crystal	symmetry	case	theory	volume [Å^3/atom]	measured
tetragonal TiNi2Zn2	I4/mmm	-	PBE	13.2	-
spinel zinc gallate	-	-	HSE06	10.3	-
CsHgCl3	P4/mmm	-	r2SCAN+rVV10	29.6	CsHgCl3 (P21/c): volume 31.11 Å³/atom (diffraction)
trigonal SrMg2Sb2	P-3m1	-	r2SCAN	30.4	volume 29.96 Å³/atom (diffraction)
hexagonal HfReSi	P-62m	-	r2SCAN+rVV10	15.5	-
tetragonal lithium calcium silicate	I-42m	-	r2SCAN	10.2	volume 10.33 Å³/atom (diffraction)
Ba2NH	R-3m	-	HSE06	24.0	volume 23.97 Å³/atom (293 K, diffraction)
hexagonal Pb2(BO3)F	P6_3/m	-	r2SCAN	16.1	volume 15.75 Å³/atom (296 K, diffraction)
RbNbCl6	F-43m	-	r2SCAN+rVV10	30.1	-
Li6In2AsP3	C2	no spin	r2SCAN	18.5	-
cubic Cs2TlYBr6	Fm-3m	-	r2SCAN+rVV10	40.7	-
rhombohedral CaAu3P2	R-3m	-	r2SCAN+rVV10	21.4	-
orthorhombic YNiGe3	Cmmm	-	r2SCAN	17.9	-
triclinic Sr3OI3Cl	P-1	-	r2SCAN	33.9	-
monoclinic Li3LaO3	P2_1/m	-	r2SCAN	11.9	-
monoclinic Li3WO3N	Pc	-	r2SCAN	9.2	-